With DFT-PBEsol, we obtain for KCd2Zn2As3 [R-3m] a mean atomic volume of 23.9 Å^3/atom.

Calculations on AlSeCl [Pmmn] (under 1 GPa) with rev-vdW-DF2 yield a mean atomic volume of 21.0 Å^3/atom.

Calculations on C4H7BrINTe2 [Cc] with DFT-PBEsol yield a mean atomic volume of 15.9 Å^3/atom.

With MACE-MPA-0 (machine-learned potential), we obtain for Pd2AgCu3 [P4/mmm] a mean atomic volume of 14.2 Å^3/atom.

Calculations on Ag2SbGaTe4 [C2] with DFT-r2SCAN yield a mean atomic volume of 34.0 Å^3/atom.

Calculations on C16H2Br2F10N4 [P-1] (under 6 GPa) with vdW-DF2 yield a mean atomic volume of 10.4 Å^3/atom. Experiment gives C16H2Br2F10N4 (P-1) at ambient pressure a volume of 12.45 Å³/atom (100 K, diffraction).

With PET-OMAD-S+D3(BJ) (machine-learned potential), we obtain for C29H23OP [Cc] (remark: doubtful: the cell isn't fully relaxed) a mean atomic volume of 9.7 Å^3/atom. In experiments on it, the volume is 10.57 Å³/atom (273 K, diffraction).

With HSE06+D3, we obtain for C6H4BrNO [P21/c] (under 2 GPa) a mean atomic volume of 10.8 Å^3/atom. In experiments on C6H4BrNO (P21/c) at ambient pressure, the volume is 12.52 Å³/atom (290 K, diffraction).

Calculations on copper germanium selenide (Cu2GeSe3) [Cc] with PET-OMat-S (machine-learned potential) yield a mean atomic volume of 22.3 Å^3/atom. Experiment gives it a volume of 21.48 Å³/atom (293 K, diffraction).

With DFT-r2SCAN, we obtain for Co2PtTiSi2 [P-4m2] a mean atomic volume of 14.3 Å^3/atom.

With DFT-PBEsol, we obtain for Bi2S2Te [I4/mmm] a mean atomic volume of 26.8 Å^3/atom.

With DFT (LDA), we obtain for MgSc2Fe [P4/mmm] ((001) in-plane biaxial strain of +1%) a mean atomic volume of 18.4 Å^3/atom.

Calculations on NaLiBa2Nb4O12 [I4/mmm] with DFT-PBEsol yield a mean atomic volume of 12.9 Å^3/atom.

Calculations on SrZn5 [F-43m] with DFT (LDA) yield a mean atomic volume of 17.3 Å^3/atom. Experimentally, SrZn5 (Pnma) has a volume of 19.59 Å³/atom (diffraction).

Calculations on SrPtTeO6 [P312] with DFT (LDA) yield a mean atomic volume of 13.6 Å^3/atom.

Calculations on La2Ag3Pd [Pmm2] with DFT-PBEsol yield a mean atomic volume of 23.1 Å^3/atom.